[DFT (PBEsol)] orthorhombic LaCuO2 (No. 51) (remark: without LO-TO splitting): top zone-centre optical mode = 625 cm^-1; vs experiment: LaCuO2 (3-layer polytype, R-3m): highest zone-centre phonon = 652 cm⁻¹ (powder, Raman)
[N12] ScAlN2 (P4/mmm), +0.8% biaxial strain in the (001) plane (remark: without LO-TO splitting): top zone-centre optical mode = 634 cm^-1
[r2SCAN meta-GGA] CaIrCuZn (R3m) (remark: without LO-TO splitting): top zone-centre optical mode = 246 cm^-1
[MACE-MPA-0 (machine-learned potential)] TiZrSnC (P63mc) (remark: without LO-TO splitting): top zone-centre optical mode = 460 cm^-1